Computed values

* rubidium niobium oxide (Rb$_{3}$NbO$_{4}$) (I$\bar{4}$2m): SCAN+rVV10 calculated band gap 3.6 eV
* ScNaAs$_{2}$O$_{7}$ (C2), +2% biaxial strain in the (001) plane: DFT-HSE06 calculated band gap 5.7 eV
* GaBrF (P$\bar{1}$): B3LYP calculated band gap 4.0 eV
* U-Co-Ga compound UCoGa$_{5}$ (P4/mmm), +2% uniaxial strain along [001]: DFT-r2SCAN calculated band gap 0.0 eV; vs measured: unstrained UCoGa5 (P4/mmm): band gap 0 eV (a metal, no gap)
* magnesium platinum boride (Mg$_{2}$Pt$_{4}$B) (Cmmm), -2% biaxial strain in the (001) plane: DFT-HSE06 calculated band gap 0.0 eV
* Na2LiSbS4 (I-4), on the lattice of Na2LiSbSe4: r²SCANh calculated band gap 3.2 eV
* LaF$_{3}$ (lanthanum fluoride) (P6$_{3}$/mmc), +2% uniaxial strain along [0001], other dimensions held: B3PW91 calculated band gap 9.5 eV; vs measured: unstrained LaF3 (P-3c1): band gap 9.7 eV
* potassium manganese chloride (KMn$_{2}$Cl$_{7}$) (Cmmm): DFT-HSE06 (remark: not the ground state) calculated band gap 1.5 eV
* lead strontium calcium sulfide (Pb$_{2}$SrCaS$_{4}$) (P2/m): HSE12 calculated band gap 2.6 eV
* vanadium tin platinum sulfide (VSn$_{2}$PtS$_{8}$) (P2/m): DFT-HSE06 (remark: doubtful: the run may have ended in a false, metastable or unconverged electronic or spin state) calculated band gap 0.0 eV
* PtCu15 (P-6m2): HSE12s calculated band gap 0.0 eV
* GeSb$_{4}$STe$_{6}$ (P$\bar{3}$m1): MN12-SX (remark: doubtful) calculated band gap 0.5 eV
* KInBr3 (R-3): DD-PBE0 calculated band gap 2.8 eV
* HgPbCdMgSe$_{4}$ (I$\bar{4}$), at 3 GPa: GLLB-SC calculated band gap 1.8 eV
* chromium bismuth telluride (Cr$_{2}$BiTe$_{6}$) (P$\bar{3}$1m), spins ferromagnetic: DFT (LDA) calculated band gap 0.0 eV
* indium gallium nitride (In$_{4}$GaN$_{5}$) (I$\bar{4}$), +1.2% biaxial strain in the (001) plane: DFT-r2SCAN (remark: doubtful: the gap is so narrow that the bands may be crossed or inverted) calculated band gap 0.1 eV; vs measured: Ga0.2In0.8N (alloy, P63mc): band gap 0.98 eV (film, 10 K, photoluminescence)